BaAu2SnS4 (C2221)
functional: HSEsol
total magnetic moment per atom: 0.00 Bohr magnetons per atom

CaMnFe2O6 (Amm2)
functional: r2SCAN+U
calculated band gap: 1.92 eV

Pd2Th3O8 (I4/mmm)
functional: DFT-r2SCAN
volume: 14.0 Å³ per atom

SrZnSi2O6 (P1)
functional: DFT-PBE
calculated density: 3.69 g/cm3
ΔE vs. competing phases: 101 meV per atom
cohesive energy E_c: 5.60 eV atom⁻¹

MgCdO2 (R-3m)
functional: r2SCANh
calculated band gap: 2.90 eV

MnF4 (manganese tetrafluoride) (Cmce)
functional: DFT-HSE06
calculated band gap: 2.98 eV

Ti2Be2CN2 (R-3m)
functional: r2SCAN+rVV10
volume: 8.3 Å³ per atom

LaAl2Ge2 (I4/mmm)
functional: DFT-r2SCAN
volume: 20.6 Å³ per atom
lab value: LaAl2Ge2 (P-3m1): volume = 22.43 Å³/atom (diffraction)